DFT results

rhombohedral elemental bismuth in R3̄m, no. 166, substitutional Sn dopant, with 12.5% tin
functional: DFT-PBE
density of states within about 0.4 eV of the Fermi level: 0.400 states/eV per atom

Mg₃CdO₄ in P4̄3m, no. 215
functional: DFT-PBEsol
mean electron effective mass: 0.28 m_e

Mo3S4SeTe in Cm, neutral Te interstitial, 27-atom cell, from the pure elements
functional: DFT (LDA)
remark: doubtful: it includes the strain energy of another functional's geometry
formation energy: 4.07 eV

ZrTa₂C₃ in P3̄m1, no. 164
functional: DFT (r2SCAN)
volume: 11.7 Å³/atom

PtCoOSe in R3m, (11-20) surface, 4.7 Å film
functional: revPBE
remark: doubtful: it includes the strain energy of another functional's geometry
surface energy: 0.55 J/m2

MgInAlO₄(112̄0) slab in R3m, no. 160, film thickness 8.3 Å
functional: DFT-PBE
electron affinity: 3.91 eV

α-tellurium(IV) oxide(001) slab, film thickness 9.3 Å
functional: hybrid DFT (HSE06)
ionization energy: 6.12 eV

rutile germanium(IV) oxide(101) slab, film thickness 7.3 Å
functional: DFT-PBE
calculated band gap: 1.82 eV
experiment: bulk GeO2 (rutile, P42/mnm): band gap 4.68 eV (10 K, optical absorption)

VNbO₄(100) slab in I4̄m2, no. 119, film thickness 7.7 Å
functional: DFT-PBE
remark: doubtful: it includes the strain energy of another functional's geometry
surface energy: 0.58 J/m2

ZrMoTe8 in P422, (100) surface, 19.4 Å film
functional: DFT-PBE
work function: 4.81 eV

yttrium diboride (YB₂), thin film exposing the (112̄0) face, approximately 10 Å thick, with Hf on the outermost Y sites
functional: WC
work function: 4.24 eV

InAl₃As₄(100) slab in I4/mmm, no. 139, film thickness 8.1 Å
functional: DFT (LDA)
density of states within about 0.2 eV of the Fermi level: 0.557 states/eV per atom

Rh2O3(II)-type diindium trioxide(100) slab, film thickness 4.0 Å
functional: DFT-PBEsol
mean distance to the nearest neighbour: 2.096 Å
distance between the film's outermost nuclei: 2.498 Å
shortest distance between two atoms: 2.089 Å

ScIn₂Cu₃O₆ in C2/m, no. 12
functional: MACE-MPA-0+D3(BJ) (machine-learned potential)
formation energy: -1.66 eV/atom

Zn₆S₅Se in P4̄m2, no. 115
functional: DFT (LDA)
volume: 19.2 Å³/atom

MgS in P63mc
functional: DFT-PBE
lattice constant a: 4.033 Å
lattice constant c: 19.65 Å
density: 2.029 g/cm³
mean distance to the nearest neighbour: 2.464 Å
shortest distance between two atoms: 2.461 Å
experiment: MgS (Fm-3m): density 2.7 g/cm³